First-principles data

The (0001) surface of Ni3Au2In2 (R-3m) (20.0 Å film) was studied in r2SCAN+rVV10, where its work function equals 4.66 eV.

Sb substituting for Te (site 2 of 2) in Pt2SSe2Te (Cm) (25% Sb) was studied in rVV10, where its density of states within about 0.4 eV of the Fermi level equals 0.273 states/eV per atom.

Within LDA, NbPtS3Se (Pm) is found to have a calculated band gap of 0.00 eV.

Within OFR2, KMgSbBr5Cl (P1) is found to have an energy of formation of -1.41 eV/atom.

MnCs2Br6 (#225) was studied in HSE, where its lattice constant a equals 10.93 Å, its density equals 4.074 g/cm³, its mean distance to the nearest neighbour equals 2.779 Å and its shortest distance between two atoms equals 2.467 Å.

Within PET-MAD-S 1.6 (machine-learned potential), ZrMgLi2Se4 (#10) is found to have a bulk modulus of 47 GPa.

Substitutional niobium on the hafnium site (NbHf) in WZr3HfC5 (#160) (1-in-4 replacement) was studied in optPBE-vdW (remark: doubtful: the cells may differ in a second way, such as a distortion that only some of them made, so their differences needn't come from the stated change), where its density of states within about 0.4 eV of the Fermi level equals 0.222 states/eV per atom.

Within r2SCAN+rVV10, substitutional lead on the indium site (PbIn) in FeInB2O6 (#148) (1-in-4 replacement) (remark: not the ground state) is found to have a substitution energy of 2.62 eV.

a Pd6Ba2GeAs(11-20) slab (#166) (10.0 Å thick film) was studied in SevenNet-0 (machine-learned potential), where its surface energy equals 0.82 J/m2.

a Bi2Ir(001) slab (#12) (5.8 Å thick film) was studied in GGA-PBEsol (remark: doubtful: the cells may differ in a second way, such as a distortion that only some of them made, so their differences needn't come from the stated change), where its surface energy equals 0.55 J/m2.

Within r²SCAN, the neutral carbon interstitial (C_i) in NiPdCo2 (#187) (36-atom supercell, referenced to the pure elements) is found to have a defect formation energy of 0.60 eV.

A 2D sheet of CdPbBr2I2 (#12) (thickness of 4 layers) was studied in LDA, where its ionization energy equals 6.58 eV.

As substituting for Au in Pd3AuTe8 (C2/m) (1 in 4) was studied in r2SCAN-L (remark: doubtful: it includes the strain energy of another functional's geometry), where its substitution energy equals 0.38 eV.

Substitutional vanadium on the hafnium site in ordered Hf0.5Ti1.5Al (#164) (1-in-6 replacement) was studied in N12, where its density of states within about 0.4 eV of the Fermi level equals 1.042 states/eV per atom.

Within GGA-PBEsol, HgAu3LiHf (#8) is found to have a volume of 17.7 Å³/atom.

a PdZrSi(10-10) slab (#189) (17.1 Å thick film) was studied in GGA-PBEsol, where its surface energy equals 2.50 J/m2.

Ti6In6PN2 (C2/m) was studied in r²SCAN, where its calculated band gap equals 0.00 eV.

A neutral K vacancy in KLiZnTe2 (I-4m2) (25-atom cell) was studied in r2SCAN+D3(BJ), where its calculated widest gap near the Fermi level equals 2.166 eV and its calculated gap between filled and empty levels equals 0.000 eV.

Within r2SCAN+rVV10, the (101) surface of Ta4VMn5 (P4/mmm) (11.7 Å film) is found to have a work function of 3.97 eV.

The (100) surface of SrPtAl2Si (I4mm) (8.4 Å film) was studied in HSE, where its density of states within about 0.2 eV of the Fermi level equals 0.246 states/eV per atom.

Within GGA-PBEsol, MgGa2Te4 (I-42m) is found to have an energy of formation of -0.42 eV/atom.

Within HSE, a Bi2Ge2O7(110) slab (#12) (11.3 Å thick film) is found to have a surface energy of 0.43 J/m2.

Within optB88-vdW, PdPt2Ni2Ru (#119) is found to have a net moment of 0.07 μB/atom.

an AlYSi(110) slab (#109) (5.7 Å thick film) was studied in r2SCAN+SOC, where its density of states within about 0.2 eV of the Fermi level equals 0.468 states/eV per atom.

Within HSE, Sn2CuNiPd4 (#47) is found to have a density of states within about 0.4 eV of the Fermi level of 0.298 states/eV per atom.

an Al3Ni2Mn(110) slab (#123) (5.9 Å thick film) was studied in HSE, where its net moment equals 0.62 μB/atom.

Within GGA-PBEsol, Zn2Pd3Nb (#123) is found to have a volume of 14.4 Å³/atom.

Within LDA, GaMn2V (#225) (remark: doubtful) is found to have a net moment of 0.51 μB/atom. In the lab, it shows a saturation moment per atom of 0.47 μB (polycrystal, 5 K, magnetometry).

Within HSE, a neutral sulfur-on-copper antisite defect (SCu) in ZrCu2Tl2S4 (#12) (supercell of 27 atoms) (remark: doubtful) is found to have a calculated widest gap near the Fermi level of 0.789 eV, a net spin moment of the cell of 0.265 μB and a largest spin moment on one atom of 0.032 μB.

Within AM05, a neutral W vacancy in Ta2WN3 (P-6m2) (24-atom cell, from the pure elements) (remark: doubtful: it includes the strain energy of another functional's geometry) is found to have a defect formation energy of 0.30 eV.

Within HISS, Al4In4AsP5Sb2 (#1) is found to have a calculated band gap of 1.30 eV.

Within r2SCAN+D3(BJ)-ATM+SOC, a neutral Ir vacancy in IrPt3Ge4 (Pm) (32-atom cell, from the pure elements) (remark: doubtful: it includes the strain energy of another functional's geometry) is found to have a defect formation energy of 1.04 eV.